Calculated properties

| formula | symmetry | case | measured | functional | remark | result |
|---|---|---|---|---|---|---|
| tetragonal BiIn₃Te₂ | #139 | - | - | vdW-DF3-opt1 | - | atomic volume 29.9 Å3/atom |
| orthorhombic Al₃TaTi₂ | #65 | ε_[100] = -2.4%, uniaxial | - | DFT-LDA | - | average DOS within approximately ±0.2 eV of the Fermi level 0.703 states/eV per atom |
| triclinic As₃SeS₂Cl₃ | #1 | P1 site ordering, fraction of unlike pairs = 40% | - | PET-OMat-S (machine-learned potential) | doubtful: it includes the strain energy of another functional's geometry | ΔEf -0.35 eV atom⁻¹ |
| trigonal MgRaAsH | #156 | - | - | r2SCAN meta-GGA | - | hole eff. mass (directional harmonic avg.) 0.896 mₑ; VRH shear modulus G 27.12 GPa; Hill-averaged Young's modulus 66.61 GPa; c11 92.19 GPa; c12 33.99 GPa |
| C5H8BrIN2OTe | P-1 | - | - | HLE16 | - | calculated band gap 2.05 eV |
| VTe2 | P63mc | +2.25% biaxial strain in the (0001) plane | - | DFT-LDA | - | calculated band gap 0.00 eV |
| monoclinic Cd₃Au₈ | #12 | same cell size and shape as Au₈Ag₃ | - | DFT (PBEsol) | - | calculated band gap 0.00 eV |
| monoclinic Pd₃CoFe₂ | #10 | - | - | DFT (PBEsol) | - | total magnetic moment per atom 1.47 μB per atom |
| dreyerite (bismuth vanadate) | - | ε_[001] = +0.75%, uniaxial | - | r2SCAN meta-GGA | - | E(ε) − E(0) 0.495 meV/atom; applied uniaxial stress (σ > 0 for tension) 1.600 GPa |
| L12 Ir₃Hf | - | - | - | r2SCAN meta-GGA | - | average DOS within approximately ±0.2 eV of the Fermi level 0.663 states/eV per atom; average electron speed at the Fermi level 5.067 10⁵ m/s; VRH shear modulus G 168.9 GPa; Hill-averaged Young's modulus 426.7 GPa; c11 449.0 GPa; c12 226.1 GPa |
| monoclinic Hg₃Cd₂S₂Se₃ | #8 | -2.4% (100) biaxial strain | - | r2SCAN meta-GGA | doubtful: the gap is so narrow that the bands may be crossed or inverted | calculated minimum vertical band gap 0.072 eV |
| trigonal Zn₄HgCdSe₆ | #156 | - | - | B3LYP | - | calculated band gap 1.30 eV |
| tetragonal AlHg₂Cu₅ | #139 | - | - | vdW-DF2 | doubtful: it relaxed to a cell whose proportions differ from the given one's by over 8% | ΔEf -0.04 eV atom⁻¹ |
| orthorhombic Pb₃Mg₂S₃Se₂ | #44 | - | - | r2SCAN meta-GGA | - | atomic volume 24.4 Å3/atom |
| hexagonal V₂Lu | #191 | same cell size and shape as UV₂ | - | HISS | - | calculated band gap 0.00 eV |
| hexagonal Ti₂ScB₆ | #191 | same cell size and shape as ScV₂B₆ | - | DFT (PBEsol) | - | average DOS within approximately ±0.4 eV of the Fermi level 0.184 states/eV per atom; VRH shear modulus G 293.7 GPa; Hill-averaged Young's modulus 667.8 GPa; c11 734.6 GPa; c12 83.85 GPa; c13 147.4 GPa |
| trigonal Zn₃Cd₃Se₅Te | #156 | biaxially strained by +1.6% in the (0001) plane, cell otherwise fixed | - | DFT (PBEsol) | doubtful: two programs disagree under PBEsol | hole eff. mass (directional harmonic avg.) 0.200 mₑ |
| ErPdAs | F-43m | - | - | r2SCAN meta-GGA | - | atomic volume 21.0 Å3/atom |
| tetragonal Fe₂SrSe₄ | #87 | +2.4% (001) biaxial strain | - | PBEsol+DMFT | - | maximum long-time d-shell magnetic moment in the paramagnetic phase 1.129 μB; instantaneous d-shell moment (maximum over sites) 2.104 μB; mass enhancement m*/m 2.401 |
| cubic TaBiBa₂O₆ | #225 | - | TaBiBa2O6 (R-3): band gap = 3.2 eV (film, 40 nm, optical absorption) | DFT (PBEsol) | - | calculated minimum vertical band gap 2.487 eV |
| Ca2PtNi3 | R-3m | - | - | WC | - | average DOS within approximately ±0.2 eV of the Fermi level 0.877 states/eV per atom |
| WMo3 | P2/m | - | - | DFT (PBEsol) | - | lowest ω_opt(Γ) (< 0 if imaginary) 140.7 cm^-1 |
| orthorhombic B₄N₃Sb | #38 | - | - | GFN1-xTB (tight binding) | - | atomic volume 10.5 Å3/atom |
| orthorhombic TaSc₂N₃O | #71 | - | - | DFT (PBEsol) | without LO-TO splitting | highest phonon wavenumber at q = 0 (without LO–TO splitting) 825 cm^-1 |
| hexagonal VNb₃Se₈ | #187 | - | - | r²SCAN+D3(BJ) | - | ΔEf -0.95 eV atom⁻¹ |
| Hf4Nb3C6 | R-3m | on the lattice of Al4Nb3C6 | - | r2SCAN meta-GGA | - | mean nearest-neighbour distance 2.077 Å; first-shell ⟨d⟩ at the Hf site 2.035 Å |
| tetragonal MgBaSbH | #129 | - | - | HSE06 hybrid DFT | - | ΔEf -0.84 eV atom⁻¹ |
| Ca2GdIn9 | I4/mmm | - | - | rVV10+U | - | average DOS within approximately ±0.4 eV of the Fermi level 0.486 states/eV per atom; spin polarization around the Fermi energy 0.00 %; largest single-site spin moment (m_max) 7.200 μB |
| Mg2Ag3Cd3 | P-6m2 | +1.6% uniaxial strain along [1-100] | - | DFT (PBEsol) | - | atomic volume 18.5 Å3/atom |
| monoclinic PbSrSCl₂ | #10 | - | - | HSE06 hybrid DFT | - | conduction-band effective mass 0.56 mₑ |
| tetragonal AuPtTaMg | #119 | - | - | r2SCAN meta-GGA | - | atomic volume 16.6 Å3/atom |
| Cd2Mg6S5Te3 | P3m1 | -1% biaxial strain in the (0001) plane | - | r²SCAN+rVV10 | - | conduction-band effective mass 0.28 mₑ |